Simulation summary

Bi3Se4 (space group No. 166) | r²SCAN+D3(BJ) | a: 4.318 Å | unit-cell parameter c: 37.85 Å; vs lab value: a = 4.22, c = 40.4 Å (diffraction)
WMo (space group Cmmm), (010) surface, 4.5 Å film | PET-OMAD-S (machine-learned potential) | surface formation energy: 3.12 J m⁻²
Ti2TaHfSi4 (space group No. 47) | vdW-DF | calculated bandgap energy: 0.00 eV
LaBi2FeO6 (space group R3), Pb substituting for Bi (6-fold site), 1 in 8 | GGA-PBEsol | net magnetic moment of the simulation cell (spin only): 19 μB | maximum spin magnetic moment on a single atom: 3.933 μB
Fe2PCl (space group No. 99) | PET-OMat-S (machine-learned potential) (remark: doubtful: it includes the strain energy of another functional's geometry) | ΔE_f: -0.14 eV per atom
Fe3NiP2 (space group No. 31), (100) surface, slab thickness = 3.5 Å | r²SCAN | calculated bandgap energy: 0.00 eV
α-cristobalite SiO2 (space group No. 92), (001) surface, slab thickness = 5.3 Å | GGA-PBE | VBM depth below vacuum: 7.93 eV; vs lab value: SiO2 (amorphous): ionisation energy = 9.4 eV
Mg2CdZnO4 (space group No. 123), neutral F_{i}, pure-element reservoirs, 32-atom supercell | SevenNet-0 (machine-learned potential) | energy of formation: -1.11 eV
Mg2OsH6 (space group No. 225), (111) surface, slab thickness = 11.5 Å | SCAN | CBM depth below vacuum: 1.60 eV
Sn2Ge7Si (space group Cm), neutral Li interstitial, 30-atom cell | GGA-PBE | maximum change in position of a host atom: 0.109 Å
fcc Cu, Ag_{Cu}, 1-in-27 replacement | TPSS | N(E) within ~0.4 eV of E_F: 0.295 states/eV per atom
Hf2SiSn (space group P21/m), (010) surface, 5.9 Å film | GGA-PBEsol | mean nearest-neighbor separation: 2.637 Å | z_max − z_min of the slab's atomic positions: 4.798 Å | shortest interatomic distance: 2.407 Å
AgInSTe (space group R3m), neutral Ag-on-Te antisite, 28-atom cell | GGA-PBEsol | N(E) within ~0.4 eV of E_F: 0.325 states/eV per atom
211 MAX phase Zr2AlC, (11-20) surface, slab thickness = 4.9 Å | r²SCAN | work function φ: 3.43 eV
PdZnAl4 (space group No. 97), (100) surface, slab thickness = 9.3 Å | PET-OMat-S (machine-learned potential) | surface formation energy: 0.92 J m⁻²
2H beta-GaSe, 2D sheet, 1-layer | PET-OMat-S+D3(BJ) (machine-learned potential) | cleavage energy E_cl: 0.30 J m⁻²
Ta2O5 (space group No. 65), (010) surface, slab thickness = 13.1 Å | GGA-PBEsol | VBM depth below vacuum: 5.67 eV
wurtzite MgTe | LDA | V/N: 32.5 Å^3/atom; vs lab value: volume = 33.00 Å³/atom (diffraction)
ZnCr2S4 (space group No. 141), P_{S}, 1-in-16 replacement | GGA-PBE (remark: doubtful: the moment doesn't fit the electron count, so bands are partly filled on this k-mesh) | calculated E_gap (HOMO-LUMO): 0.000 eV
cubic Na2WO4, neutral Na_{W}, cell size N_atoms = 56 | r²SCAN | net magnetic moment of the simulation cell (spin only): 5 μB | maximum spin magnetic moment on a single atom: 1.065 μB
Ca2CuO2Br2, 2D sheet | GGA-PBEsol | work function φ: 5.50 eV
Zr2Ti2NbN5 (space group No. 12), (100) surface, slab thickness = 13.6 Å | GGA-PBE | work function φ: 4.13 eV
4H-ZnS, (10-10) surface, slab thickness = 16.7 Å | HSE06@PBE | CBM depth below vacuum: 3.69 eV; vs lab value: ZnS (cubic, F-43m): electron affinity = 3.9 eV (298 K)
chalcostibite CuSbS2 (space group Pnma), (100) surface, 15.0 Å film | r²SCAN | CBM depth below vacuum: 4.81 eV; vs lab value: CuSbS2 (Pnma): electron affinity = 3.43 eV (XPS)
GeSnO4 (space group No. 14) | SevenNet-l3i5+D3(BJ) (machine-learned potential) | ΔE_f: -1.70 eV per atom
Sb3Ga3P2As4 (space group No. 8) | GGA-PBEsol | average distance between Ga and its 4 nearest neighbours: 2.453 Å
In2Ga5AlN8 (space group No. 6) | GGA-PBE | a: 5.698 Å | unit-cell edge length b: 3.290 Å | unit-cell parameter c: 10.79 Å
rock-salt MgO, (001) surface, slab thickness = 10.6 Å | GGA-PBE | mean nearest-neighbor separation: 2.116 Å | z_max − z_min of the slab's atomic positions: 8.553 Å | shortest interatomic distance: 2.105 Å
Ni3Te2 (space group No. 11), (100) surface, slab thickness = 12.2 Å | GGA-PBE | work function φ: 4.33 eV
NaLiH2 (space group No. 123) | PET-OMAD-S (machine-learned potential) | V/N: 11.1 Å^3/atom
ScNbGa2Sb2 (space group Amm2), (010) surface, 5.9 Å film | GGA-PBEsol | work function φ: 4.15 eV
CrSi2 (space group P6422), (0001) surface, 10.6 Å film | GGA-PBE (remark: doubtful) | calculated bandgap energy: 0.00 eV; vs lab value: bulk CrSi2 (P6222): band gap = 0.35 eV